- chalcopyrite CuBSe2 [I-42d]: r²SCAN static permittivity 9.9
- trigonal Al9 Sc2 Zr1 [P-3m1]: revTPSS (remark: doubtful) energy of mixing from ScAl3 and ZrAl3 in the Pm-3m structure -2.86 meV/atom
- rhombohedral Co3 Ga1 Mg2 [R-3m], +2% (0001) biaxial strain, out-of-plane dimension fixed: GGA-PBEsol net moment 0.61 μB/atom
- orthorhombic ordered Ta1.5Nb0.5Co [Fmm2]: HSE elastic Debye temperature 291.8 K
- Sn4GeSi3 [Pmm2]: HSE03 volume 27.5 Å³/atom
- KNaSn2Cl6 [R3]: r²SCAN mean electron mass 0.97 m_e
- orthorhombic ordered Ba1.5Sr0.5CoPdN [Fmmm]: SevenNet-0 (machine-learned potential) elastic Debye temperature 216.5 K
- B2 nickel monoaluminide, shear strain of +4.5% between the [110] and [001] directions: r²SCAN mean distance to the nearest neighbour 2.427 Å, shortest distance from Ni to its first shell of neighbours 2.427 Å, longest distance from Ni to its first shell of neighbours 2.532 Å
- NbMoS4 [Pm]: r²SCAN+D3(BJ) density 4.755 g/cm³, mean distance to the nearest neighbour 2.419 Å, mean distance from Mo to its 6 nearest neighbours 2.416 Å, mean distance from Nb to its 6 nearest neighbours 2.452 Å
- tetragonal Ca1 Ge1 S4 Tl2 [I-42m]: GGA-PBEsol energy of formation -0.80 eV/atom
- AgHg2AlSe2S2 [Cm]: HSE mean electron mass 0.15 m_e
- rhombohedral boron antimonide [R-3m]: r²SCAN density 5.931 g/cm³, mean distance to the nearest neighbour 2.015 Å, lattice constant a 3.736 Å, lattice constant c 18.42 Å, mean distance from the Sb site to its 4 nearest neighbours 2.431 Å
- tetragonal Cr2 Pt3 [I4/mmm]: DFT-LDA (remark: doubtful) energy of formation -0.20 eV/atom
- hexagonal Fe1 Sb1 V1 [P6_3/mmc], uniaxially strained by +3% along [1-100], zero transverse strain: PBEsol+DMFT largest lasting moment of a d shell in the paramagnet 0.715 μB, largest instantaneous moment of a d shell 2.050 μB, mass enhancement of the quasiparticles 1.760
- CaZn4Se4Te [Imm2]: evGW0@r²SCAN calculated smallest direct gap 2.366 eV
- trigonal Al1 C2 N2 Zr3 [P3m1]: GGA-PBEsol (remark: without LO-TO splitting) top optical phonon 694 cm-1
- orthorhombic Bi1 F5 N2 [Immm], shear strain of +2.4% between the [010] and [100] directions: r²SCAN+D3(BJ) mean distance to the nearest neighbour 1.767 Å, shortest distance from F to its first shell of neighbours 1.962 Å, longest distance from F to its first shell of neighbours 2.139 Å
- tetragonal Al1 Ba1 Cu1 Si2 [I-4m2]: GGA-PBEsol energy of formation -0.35 eV/atom
- hexagonal Br1 H1 I1 Y1 [P6_3mc]: vdW-DF3-opt1 calculated smallest direct gap 3.266 eV
- tetragonal Bi2 Ca1 Cd1 K2 [P-4m2]: DFT-LDA energy of formation -0.64 eV/atom
- monoclinic ordered Cs0.25Rb0.25K0.5I [P2/m]: r²SCAN (remark: without LO-TO splitting) top optical phonon 112 cm-1
- SnMoO4 [I41md]: PBEsol+SOC (remark: not the ground state) net moment 0.32 μB/atom
- tetragonal Cr1 Ni3 Zn2 [P4/mmm]: r²SCAN density of states within about 0.2 eV of the Fermi level 0.656 states/eV per atom
- cubic ordered Na2Se0.25S0.75 [Pm-3m]: PET-MAD-S 1.6+D3(BJ) (machine-learned potential) energy of formation -1.34 eV/atom
- TiAl3 [P-1]: BEEF-vdW volume 15.8 Å³/atom
- tetragonal Ag1 Hf1 Zr1 [P4/nmm]: GGA-PBEsol volume 20.0 Å³/atom
- tetragonal platinum(II) sulfide [P4_2/mmc]: GFN1-xTB (tight binding) (remark: doubtful: it relaxed to a cell whose proportions differ from the given one's by over 8%) volume 18.6 Å³/atom; vs experimental value: volume 18.36 Å³/atom (diffraction)
- hexagonal C3 F1 La2 Li1 O9 [P-6m2]: r²SCAN (remark: doubtful: two programs disagree under PBEsol) mean electron mass 1.80 m_e
- orthorhombic cesium lead bromide, uniaxially strained by -1.2% along [100]: DFT-LDA calculated smallest direct gap 2.761 eV
- TiAgGa [P4/nmm]: PBEsol+DMFT largest lasting moment of a d shell in the paramagnet 0.241 μB, largest instantaneous moment of a d shell 1.663 μB, mass enhancement of the quasiparticles 1.220
- monoclinic C1 Mn2 Si2 Y2 [C2/m], at 1.5 gigapascals: HISS calculated band gap 0.00 eV
- Ca2NH [P-3m1]: r²SCAN+D3(BJ) energy of formation -0.93 eV/atom